HfTi2 (P-62m) by GAM -> average volume per atom 19 Å^3/atom
Ga1 In4 P4 Sb1 (Imm2, No. 44) by DFT-r2SCAN -> average volume per atom 26 Å^3/atom
Al2 In4 N3 P3 (C222, No. 21) by MACE-MPA-0 (machine-learned potential) -> average volume per atom 18 Å^3/atom
Al3 As2 N1 (I-4m2, No. 119), +1.5% uniaxial strain along [110] by DFT-PBEsol -> average volume per atom 18 Å^3/atom
C40 CrSi2 (P6222), -1% biaxial strain in the (0001) plane by DFT (LDA) -> average volume per atom 11 Å^3/atom; vs measured: unstrained CrSi2 (P6422): volume = 12.02 Å³/atom (diffraction)
orthorhombic CaTiO3 (Pnma) by DFT (LDA) -> average volume per atom 11 Å^3/atom; vs measured: volume = 11.17 Å³/atom (298 K, diffraction)
Ta3W2Mo (P4/mmm) by DFT-r2SCAN -> average volume per atom 17 Å^3/atom
CaZn2Ga4 (I4/mmm) by BEEF-vdW -> average volume per atom 20 Å^3/atom
Ba1 Ca1 Zn1 (I4mm, No. 107) by DFT-PBEsol -> average volume per atom 34 Å^3/atom
Hf2 Te6 Ti1 (P-3m1, No. 164) by r2SCAN+D3(BJ) -> average volume per atom 29 Å^3/atom
Br6 Cu2 Th1 (P-31m, No. 162) by rVV10 -> average volume per atom 28 Å^3/atom
La2AgIn3 (P3m1) by DFT-r2SCAN -> average volume per atom 28 Å^3/atom